Computed values

r2SCAN+rVV10 shifted to the HSE06 gap run on tetragonal GdI2O2Pm (P4mm) finished: static refractive index n(0) = 2.12, high-frequency dielectric constant ε∞ = 4.48, index of refraction at 589 nm = 2.17, Δn(λ → ∞) = 0.105, birefringence value (Δn) at λ = 589 nm = 0.116, Vd = 28
r2SCAN shifted to the HSE06 gap run on rhombohedral Na6O6W (R-3) finished: static refractive index n(0) = 1.81, high-frequency dielectric constant ε∞ = 3.27, index of refraction at 589 nm = 1.86, Δn(λ → ∞) = 0.038, birefringence value (Δn) at λ = 589 nm = 0.044, Vd = 22
r2SCAN+rVV10 shifted to the HSE06 gap run on orthorhombic KPaPdSe3 (Cmcm) finished: static refractive index n(0) = 2.87, high-frequency dielectric constant ε∞ = 8.23, index of refraction at 589 nm = 4.00, Δn(λ → ∞) = 0.630, birefringence value (Δn) at λ = 589 nm = 2.397, direct absorption edge (α = 1 μm⁻¹) = 1.74 eV
r2SCAN+rVV10 shifted to the HSE06 gap run on cubic I2ORb6S (Fm-3m) finished: static refractive index n(0) = 1.72, high-frequency dielectric constant ε∞ = 2.96, index of refraction at 589 nm = 1.82, direct absorption edge (α = 1 μm⁻¹) = 2.01 eV, calculated onset–gap separation (E_onset − E_gap) = 0.05 eV, direct absorption edge (α = 10 μm⁻¹) = 4.37 eV
r2SCAN shifted to the HSE06 gap run on K2ZnPu3O12 (P-1) finished: static refractive index n(0) = 2.09, high-frequency dielectric constant ε∞ = 4.35, index of refraction at 589 nm = 2.24, Δn(λ → ∞) = 0.074, birefringence value (Δn) at λ = 589 nm = 0.200, direct absorption edge (α = 1 μm⁻¹) = 2.46 eV
r2SCAN shifted to the HSE06 gap run on orthorhombic AgF4Y (Cmmm) finished: static refractive index n(0) = 1.50, high-frequency dielectric constant ε∞ = 2.25, index of refraction at 589 nm = 1.51, Δn(λ → ∞) = 0.049, birefringence value (Δn) at λ = 589 nm = 0.051, Vd = 67
r2SCAN+rVV10 shifted to the HSE06 gap run on triclinic C15H15F3N4O2 (P-1) finished: static refractive index n(0) = 1.77, high-frequency dielectric constant ε∞ = 3.15, index of refraction at 589 nm = 1.86, Δn(λ → ∞) = 0.519, birefringence value (Δn) at λ = 589 nm = 0.670, Vd = 10
r2SCAN+rVV10 shifted to the HSE06 gap run on C22H18O8 (P-1) finished: static refractive index n(0) = 1.82, high-frequency dielectric constant ε∞ = 3.30, index of refraction at 589 nm = 1.88, Δn(λ → ∞) = 0.295, birefringence value (Δn) at λ = 589 nm = 0.346, Vd = 16
r2SCAN+rVV10 shifted to the HSE06 gap run on monoclinic C4H4Ag2O4S (P21/c) finished: static refractive index n(0) = 1.89, high-frequency dielectric constant ε∞ = 3.56, index of refraction at 589 nm = 1.93, Δn(λ → ∞) = 0.145, birefringence value (Δn) at λ = 589 nm = 0.155, Vd = 32
r2SCAN+rVV10 shifted to the HSE06 gap run on hexagonal AlAs4Na3Sr3 (P63mc) finished: static refractive index n(0) = 2.67, high-frequency dielectric constant ε∞ = 7.15, index of refraction at 589 nm = 3.05, Δn(λ → ∞) = 0.022, birefringence value (Δn) at λ = 589 nm = 0.005, direct absorption edge (α = 1 μm⁻¹) = 1.67 eV
r2SCAN+rVV10 shifted to the HSE06 gap run on Sb(N3)3 (P-1) finished: static refractive index n(0) = 2.15, high-frequency dielectric constant ε∞ = 4.61, index of refraction at 589 nm = 2.25, Δn(λ → ∞) = 0.366, birefringence value (Δn) at λ = 589 nm = 0.400, Vd = 15
r2SCAN shifted to the HSE06 gap run on monoclinic MgN3PaSr (P21/m) finished: static refractive index n(0) = 2.36, high-frequency dielectric constant ε∞ = 5.55, index of refraction at 589 nm = 2.48, Δn(λ → ∞) = 0.205, birefringence value (Δn) at λ = 589 nm = 0.244, Vd = 14
r2SCAN shifted to the HSE06 gap run on Na3ScPu2S6 (C2/m) finished: static refractive index n(0) = 2.27, high-frequency dielectric constant ε∞ = 5.13, index of refraction at 589 nm = 2.42, Δn(λ → ∞) = 0.249, birefringence value (Δn) at λ = 589 nm = 0.366, direct absorption edge (α = 1 μm⁻¹) = 2.50 eV
r2SCAN+rVV10 shifted to the HSE06 gap run on C2H6N8O5 (P-1) finished: static refractive index n(0) = 1.74, high-frequency dielectric constant ε∞ = 3.04, index of refraction at 589 nm = 1.78, Δn(λ → ∞) = 0.218, birefringence value (Δn) at λ = 589 nm = 0.237, Vd = 28
r2SCAN+rVV10 shifted to the HSE06 gap run on monoclinic KLaSe4Si (P21) finished: static refractive index n(0) = 2.33, high-frequency dielectric constant ε∞ = 5.41, index of refraction at 589 nm = 2.46, Δn(λ → ∞) = 0.091, birefringence value (Δn) at λ = 589 nm = 0.121, Vd = 13
r2SCAN+rVV10 shifted to the HSE06 gap run on C18H15CrNO3 (P-1) finished: static refractive index n(0) = 1.84, high-frequency dielectric constant ε∞ = 3.39, index of refraction at 589 nm = 1.90, Δn(λ → ∞) = 0.155, birefringence value (Δn) at λ = 589 nm = 0.193, Vd = 19
r2SCAN+U shifted to the HSE06 gap run on monoclinic FeO6V2 (C2/m) finished: static refractive index n(0) = 2.42, high-frequency dielectric constant ε∞ = 5.85, index of refraction at 589 nm = 2.64, Δn(λ → ∞) = 0.244, birefringence value (Δn) at λ = 589 nm = 0.341, direct absorption edge (α = 1 μm⁻¹) = 2.17 eV
r2SCAN+rVV10 shifted to the HSE06 gap run on monoclinic Cl4HgU (C2/c) finished: static refractive index n(0) = 1.98, high-frequency dielectric constant ε∞ = 3.94, index of refraction at 589 nm = 2.07, Δn(λ → ∞) = 0.053, birefringence value (Δn) at λ = 589 nm = 0.104, direct absorption edge (α = 1 μm⁻¹) = 1.61 eV
r2SCAN+rVV10 shifted to the HSE06 gap run on triclinic C18H18Br2N2O2 (P-1) finished: static refractive index n(0) = 1.78, high-frequency dielectric constant ε∞ = 3.18, index of refraction at 589 nm = 1.83, Δn(λ → ∞) = 0.402, birefringence value (Δn) at λ = 589 nm = 0.458, Vd = 23
r2SCAN shifted to the HSE06 gap run on tetragonal MgO6Ta2 (P42/mnm) finished: static refractive index n(0) = 2.10, high-frequency dielectric constant ε∞ = 4.40, index of refraction at 589 nm = 2.15, Δn(λ → ∞) = 0.088, birefringence value (Δn) at λ = 589 nm = 0.091, Vd = 29 [experiment: refractive index 2.18 (along c, direct focusing in a polarizing microscope)]
r2SCAN shifted to the HSE06 gap run on K2S2O6 (P321) finished: static refractive index n(0) = 1.55, high-frequency dielectric constant ε∞ = 2.40, index of refraction at 589 nm = 1.56, Δn(λ → ∞) = 0.011, birefringence value (Δn) at λ = 589 nm = 0.017, Vd = 57 [experiment: refractive index 1.455 (trigonal)]
r2SCAN shifted to the HSE06 gap run on tetragonal MgMoO4 (I41/amd) finished: static refractive index n(0) = 2.01, high-frequency dielectric constant ε∞ = 4.02, index of refraction at 589 nm = 2.05, Δn(λ → ∞) = 0.074, birefringence value (Δn) at λ = 589 nm = 0.079, Vd = 30 [experiment: MgMoO4 (C2/m): refractive index 1.83 (powder, at 589 nm, middle principal value, grain immersion in white light)]
r2SCAN+rVV10 shifted to the HSE06 gap run on C12H16Cl3Cu3N4 (P-1) finished: static refractive index n(0) = 1.89, high-frequency dielectric constant ε∞ = 3.57, index of refraction at 589 nm = 2.03, Δn(λ → ∞) = 0.306, birefringence value (Δn) at λ = 589 nm = 0.523, direct absorption edge (α = 1 μm⁻¹) = 2.53 eV
r2SCAN shifted to the HSE06 gap run on inverse spinel O4SnZn2 (P4122) finished: static refractive index n(0) = 1.93, high-frequency dielectric constant ε∞ = 3.71, index of refraction at 589 nm = 1.97, Δn(λ → ∞) = 0.002, birefringence value (Δn) at λ = 589 nm = 0.002, Vd = 30 [experiment: O4SnZn2 (Fd-3m): refractive index 2, electronic permittivity 4.13 (film, optical reflectance)]
r2SCAN+U shifted to the HSE06 gap run on orthorhombic MgMnO3 (Pnma) finished: static refractive index n(0) = 2.50, high-frequency dielectric constant ε∞ = 6.26, index of refraction at 589 nm = 2.73, Δn(λ → ∞) = 0.090, birefringence value (Δn) at λ = 589 nm = 0.162, direct absorption edge (α = 1 μm⁻¹) = 2.82 eV
r2SCAN shifted to the HSE06 gap run on trigonal BaO6TeV (P-31c) finished: static refractive index n(0) = 1.91, high-frequency dielectric constant ε∞ = 3.63, index of refraction at 589 nm = 1.95, Δn(λ → ∞) = 0.100, birefringence value (Δn) at λ = 589 nm = 0.125, Vd = 24
r2SCAN+rVV10 shifted to the HSE06 gap run on orthorhombic BiHS2 (Pnma) finished: static refractive index n(0) = 2.91, high-frequency dielectric constant ε∞ = 8.49, index of refraction at 589 nm = 3.26, Δn(λ → ∞) = 0.340, birefringence value (Δn) at λ = 589 nm = 0.485, direct absorption edge (α = 1 μm⁻¹) = 2.84 eV
r2SCAN shifted to the HSE06 gap run on SnGeO4 (Cmmm) finished: static refractive index n(0) = 1.94, high-frequency dielectric constant ε∞ = 3.77, index of refraction at 589 nm = 1.98, Δn(λ → ∞) = 0.079, birefringence value (Δn) at λ = 589 nm = 0.073, Vd = 36
r2SCAN+rVV10 shifted to the HSE06 gap run on K2Cu2TiTe4 (C222) finished: static refractive index n(0) = 2.74, high-frequency dielectric constant ε∞ = 7.50, index of refraction at 589 nm = 3.61, Δn(λ → ∞) = 0.097, birefringence value (Δn) at λ = 589 nm = 0.170, direct absorption edge (α = 1 μm⁻¹) = 1.87 eV
r2SCAN+rVV10 shifted to the HSE06 gap run on monoclinic ErNa3Nd2Te6 (C2/m) finished: static refractive index n(0) = 2.64, high-frequency dielectric constant ε∞ = 6.95, index of refraction at 589 nm = 3.01, Δn(λ → ∞) = 0.177, birefringence value (Δn) at λ = 589 nm = 0.332, direct absorption edge (α = 1 μm⁻¹) = 2.72 eV
r2SCAN+rVV10 shifted to the HSE06 gap run on monoclinic C18H14N2O (C2/c) finished: static refractive index n(0) = 2.01, high-frequency dielectric constant ε∞ = 4.04, index of refraction at 589 nm = 2.28, Δn(λ → ∞) = 0.786, birefringence value (Δn) at λ = 589 nm = 1.306, direct absorption edge (α = 1 μm⁻¹) = 2.65 eV
r2SCAN+rVV10 shifted to the HSE06 gap run on orthorhombic CaRb2Se2 (Ibam) finished: static refractive index n(0) = 1.89, high-frequency dielectric constant ε∞ = 3.57, index of refraction at 589 nm = 1.97, Δn(λ → ∞) = 0.049, birefringence value (Δn) at λ = 589 nm = 0.063, Vd = 15